Computed values

crystal, symmetry, system, theory, remark, result, experimental value
Sn₃Ca, Pm3̄m, -, PBEsol, -, formation energy -0.5 eV per atom, "formation enthalpy -180 kJ/mol (give or take 0.044, at 298 K)"
BiAlTi₅, I4/mmm, -, r2SCAN, -, formation energy -0.2 eV per atom, -
monoclinic GaTlS₂, -, -, r²SCAN+rVV10, -, bulk modulus 40 GPa, -
KTh2O2, I4/mmm, -, r²SCAN+rVV10, the magnetic order is undecided, largest atomic moment 0.06 μB; magnetisation 0.05 T; size of the spin polarisation at Fermi level 15 %, -
Mn₅As₃, Imm2, -, r2SCAN, -, volume 19 Å³ per atom, -
(011̄5) Fe₃Y surface, R3̄m, -, r2SCAN, -, surface energy 1.8 J/m², -
LaBiO3, C2/m, -, r²SCAN+U, -, volume 18 Å³ per atom, -
SnLa₂O₅, Pnma, -, r2SCAN, -, density 6.04 g/cm³; energy above competing phases 47 meV/atom; cohesive energy 6.20 eV/atom, -
GaIn₅Rh₃Te, Fmm2, -, RPBE, +0.64 eV and +0.47 eV on other faces, adsorption energy of O by RPBE 0.72 eV, -
Ba2Si3O8, P21, -, r2SCAN, -, magnetic moment 0.0 μB per atom, -
K₂Ba₂O₆, I2₁3, -, HSE06, -, calculated least direct gap 4.93 eV; calculated band gap with spin-orbit coupling 4.83 eV, -
LiMgAl3Si9O24, R3, -, r2SCAN, -, volume 18 Å³ per atom, -
Sc3ZrAs4, P4/mmm, -, r2SCAN, -, formation energy -1.5 eV per atom, -
Cs2Au, R-3m, -, r²SCAN+rVV10, the magnetic order is undecided, largest atomic moment 0.02 μB; magnetisation 0.02 T; size of the spin polarisation at Fermi level 17 %, -
BiAlAsO₆B, P2₁, -, r2SCAN, -, electronic permittivity by r2SCAN 3.40, -
pyrochlore-type Sc₂Si₂O₇, -, interstitial H atom, r2SCAN, -, binding energy of one added H atom -3.06 eV; volume that one added H atom takes up 5.3 Å³; change of the cell's net moment with one H atom added 1 μB, -
(312) Al₃W surface, C2/m, -, r2SCAN, -, surface energy 1.7 J/m², -
(111̄) FeSb₈B₇F₆₄ surface, Pm, -, r²SCAN+rVV10, perhaps lowered by a distortion, surface energy 0.2 J/m², -
SnIn₂CdAs₄, I4̄2m, -, r²SCAN+rVV10, -, density 5.63 g/cm³; energy above competing phases 1 meV/atom; cohesive energy 3.06 eV/atom, -
Y₄SiN₄, Cmcm, -, r2SCAN, -, formation energy -1.6 eV per atom, -
InHf4S8, R-3m, -, r2SCAN, -, density 5.79 g/cm³; energy above competing phases 17 meV/atom; cohesive energy 5.61 eV/atom; states at Fermi level 0.22 per eV per atom, -
Zr₂TeI₂, P6₃/mmc, -, "r²SCAN+rVV10, harmonic", -, "lowest optical phonon at Γ (negative if imaginary) by r2SCAN 14 cm⁻¹; highest phonon at Γ without the LO shift by r2SCAN 219 cm⁻¹; lowest phonon among the waves that double the cell (negative if imaginary) by r2SCAN 10 cm⁻¹; most imaginary phonon (negative, or 0 if there is none) by r2SCAN 0 cm⁻¹; top of the phonon spectrum by r2SCAN 220 cm⁻¹; mean phonon frequency by r2SCAN 139 cm⁻¹", -
GaZrSc₃Si₂Te, Cmcm, -, r²SCAN+rVV10, -, magnetic moment 0.0 μB per atom, -
GaIrNiSrGe, P4/nmm, -, r2SCAN, -, magnetic moment 0.0 μB per atom, -